When AlB2-type ZrB2 (P6/mmm) (at 2.5 GPa) is calculated with DFT-r2SCAN, the volume is 10 Å^3/atom. As measured, ZrB2 (P6/mmm) at ambient pressure has a volume of 10.18 Å³/atom (diffraction).